Ti2B (R-3m); PBEsol; V/N: 13.8 A^3/atom
Cd₄Mg₂STe₅ (P3m1, no. 156); PBE0-1/3; V/N: 32.6 A^3/atom
MgYAuCu (F-43m); PET-OMat-S (machine-learned potential); V/N: 19.7 A^3/atom
GeSi₁₁ (Pmm2, no. 25); PBEsol; V/N: 20.3 A^3/atom
MgSn₂ (R-3m, no. 166); PBEsol; V/N: 27.0 A^3/atom
InAlPAs (P3m1), at 3 GPa; PET-MAD-S 1.6 (machine-learned potential); V/N: 23.3 A^3/atom
Mg₂ZnO₃ (I4/mmm, no. 139), pressurized to 16 GPa; r²SCAN; V/N: 8.7 A^3/atom
Na₂LiIrBr₆ (P-3m1, no. 164); PBEsol; V/N: 28.7 A^3/atom
Y2Cu3Al (Cm); r²SCAN; V/N: 18.5 A^3/atom
ZnIn2SiO6 (R-3); PET-OMat-S+D3(BJ) (machine-learned potential); V/N: 10.6 A^3/atom
NiAs-type MgSe, (0001) biaxial strain, ε = -1.5%; AM05; V/N: 20.3 A^3/atom
Ba2AuIn3 (Cm); CHGNet 0.3.0 (machine-learned potential); V/N: 32.2 A^3/atom
W₂CSi (Pmn2₁, no. 31); PBEsol; V/N: 12.8 A^3/atom
KHCl₂ (R-3m, no. 166); vdW-DF2; V/N: 30.6 A^3/atom
GaB₂ (P6/mmm, no. 191); LDA; V/N: 9.1 A^3/atom
GeSi₃ (P-6m2, no. 187); LDA; V/N: 20.2 A^3/atom
Ta3Pt4Cu (Pmmm); r²SCAN+SOC; V/N: 15.5 A^3/atom
Sn3PbS8 (R-3); r²SCAN+rVV10; V/N: 26.0 A^3/atom
In₅Ga₃As₈ (R3m, no. 160); r²SCAN; V/N: 26.3 A^3/atom
Sc₂SiO₂ (I4/mmm, no. 139); r²SCAN+rVV10; V/N: 15.5 A^3/atom
Ba₂MgCl₆ (P-62m, no. 189); PBE0-1/3+SOC; V/N: 25.4 A^3/atom
SrCaP (P2/m, no. 10); r²SCAN+rVV10; V/N: 38.3 A^3/atom
AgHI₂ (I4/mcm, no. 140); r²SCAN; V/N: 26.3 A^3/atom
Ti₂MoC₂Si (P6₃mc, no. 186); PBEsol; V/N: 11.6 A^3/atom
K₂Cu₂SSe (Amm2, no. 38); MACE-MPA-0+D3(BJ) (machine-learned potential); V/N: 27.3 A^3/atom
NbWS₄ (P2/m, no. 10); vdW-DF2; V/N: 20.8 A^3/atom
ZnGaAsS (R3m, no. 160); r²SCAN; V/N: 21.3 A^3/atom
In3GaP2Sb2 (C2), +3% biaxial strain in the (100) plane; r²SCAN; V/N: 29.3 A^3/atom
Ta₂W₂Cu (I4/mmm, no. 139); HSE06; V/N: 16.0 A^3/atom
As₄S₅ (P2₁/m, no. 11); rVV10; V/N: 25.5 A^3/atom; vs measured: volume 25.16 Å³/atom (diffraction)
Hf2MoRu (P4/mmm); SevenNet-l3i5 (machine-learned potential); V/N: 17.7 A^3/atom
GeBi4Te7 (P-3m1), -2.4% uniaxial strain along [11-20]; optB86b-vdW; V/N: 33.0 A^3/atom